Calculated properties

triclinic F6H8O3Si7 (space group No. 1) by r2SCAN+rVV10 → crystal density 1.73 g/cm3, formation energy ΔE_cp relative to the most competing phases 27 meV/atom, cohesion energy 4.37 eV per atom
tetragonal Cu2IrPt4Rh2 (space group No. 139) by r2SCAN+rVV10 → volume-normalized absorption cross-section of a small spherical particle in water, averaged over λ = 700–1350 nm 1.8 μm² per μm³, volume-normalized absorption cross-section of a small spherical particle in water, averaged over λ = 400–700 nm 10.4 μm² per μm³
rhombohedral AgGa (space group No. 166) by PBEsol → electron-phonon-coupling-weighted log-average phonon energy 9.0 meV, defect-free London length λ_L 27 nm, coherence length ξ of the defect-free superconductor 445 nm, superconducting gap variation over the Fermi surface 58 %, product λ⟨ω²⟩ of EPC constant and mean square phonon frequency 93 meV²
rhombohedral B2LuO6Y (space group No. 148) by r²SCAN → theoretical E_g (direct) 5.83 eV
monoclinic Cd2Li5O4 (space group No. 13) by DD-RSH-CAM with spin-orbit coupling → theoretical DD-RSH-CAM minimum direct gap minus fundamental gap 0.25 eV
orthorhombic NiPtS2 (space group No. 47) by HSE06 → theoretical E_g (direct) 1.15 eV
CaRhSi2 (space group P21/m) by PBEsol → V/N 17.7 Å³/atom
monoclinic GeSnTe2 (space group No. 11) by r2SCAN+rVV10 (remark: without LO-TO splitting) → highest Γ-point phonon frequency 175 cm^-1
cubic NaSrTl2 (space group No. 225), wavelength: 800, thickness: 10 by PBEsol, from the optical spectrum → free-carrier plasma energy 5.80 eV
tetragonal AgOPTh (space group No. 129) by r²SCAN (remark: without LO-TO splitting) → highest Γ-point phonon frequency 447 cm^-1
cubic Ca3GaN (space group No. 221), compare: mixture by PBEsol → volume calculated with the PBEsol functional 22.30 Å³/atom, PBEsol formation enthalpy ΔH_f at 0 K -0.653 eV per atom
orthorhombic Ca3Ga2Zn2 (space group No. 71) by r²SCAN → V/N 23.9 Å³/atom
cubic Ge12Pt4Yb (space group No. 204) by r²SCAN → formation enthalpy -0.33 eV per atom
trigonal AsCl3P2Si3 (space group No. 157) by r²SCAN → CBM effective mass 0.34 mₑ
cubic F6InRbSn2 (space group No. 225) by r2SCAN+rVV10 → magnetic moment 0.00 μB per atom
rhombohedral C2HfTa (space group No. 166) by r²SCAN → logarithmic moment ω_log of the Eliashberg spectral function at the r2SCAN level 27.9 meV, intrinsic London penetration depth calculated with r²SCAN 38 nm, r2SCAN superconducting coherence length in the clean limit 200 nm, spread of SC gap Δ(k) over the FS, r2SCAN 31 %, λ_ep⟨(ħω)²⟩ with the r²SCAN functional 1215 meV²
BaTiF6 (space group R-3m) by HSE06 → theoretical bandgap 6.71 eV
K3Sm(BO3)2 (space group Pnma) by r²SCAN → V/N 14.9 Å³/atom
tetragonal As2Ba2O2Zn3 (space group No. 139) by r2SCAN with independent particles and r2SCAN's gap, where absorption reaches 1 per μm (remark: by direct transitions alone, 0.41 eV above the indirect gap) → photon energy at which the absorption coefficient reaches 1 μm⁻¹ 1.06 eV
orthorhombic In3NSr3 (space group No. 63) by r2SCAN+rVV10 → magnetic moment 0.00 μB per atom
rhombohedral Ca2O6ScV (space group No. 146) by r²SCAN → crystal density 3.90 g/cm3, formation energy ΔE_cp relative to the most competing phases 73 meV/atom, cohesion energy 6.21 eV per atom
rhombohedral O12Si6Xe (space group No. 148) by r²SCAN → theoretical bandgap 6.43 eV
LiPbSeBr (space group P4/nmm) by HSE06 → theoretical bandgap 1.63 eV
rhombohedral AuCa2ISi (space group No. 160), wavelength: 633, thickness: 10 by r2SCAN, for the best-conducting or the mean polarisation → ħω_p of the lowest plasmon (most conductive polarisation or polarisation average) 13.87 eV
orthorhombic Cu2KS2 (space group No. 58) by rev-vdW-DF2 → magnetic moment 0.00 μB per atom
tetragonal HgSe4SnTl2 (space group No. 121) by r2SCAN+rVV10 → minimum optical vibrational frequency 25 cm^-1, highest zone-centre vibrational frequency including the LO shift 248 cm^-1, Tl vibrational wavenumber (in phase with its own images) 43 cm^-1
tetragonal LuSe4Th (space group No. 99) by optB86b-vdW → formation enthalpy -1.55 eV per atom
cubic AsB (space group No. 216) by r²SCAN (remark: without LO-TO splitting) → highest Γ-point phonon frequency 698 cm^-1; vs experiment: highest zone-centre phonon = 698 cm⁻¹ (zinc blende, single crystal, 294 K, Raman spectroscopy)
trigonal AlCl6Ga (space group No. 149) by r2SCAN+rVV10 → crystal density 2.84 g/cm3, formation energy ΔE_cp relative to the most competing phases 3 meV/atom, cohesion energy 3.42 eV per atom
trigonal O12Rb4Re2W (space group No. 147) by r²SCAN → crystal density 4.86 g/cm3, formation energy ΔE_cp relative to the most competing phases 24 meV/atom, cohesion energy 5.31 eV per atom
cubic AuIn2 (space group No. 225) by r²SCAN → room-temperature resistivity 7.8 uOhm cm; vs experiment: resistivity = 6.3 μΩ cm (273 K)
SrNiSi3 (space group I4mm) by r²SCAN → minimum over directions of the r2SCAN phonon-limited resistivity ρ at 300 K 16.72 uOhm cm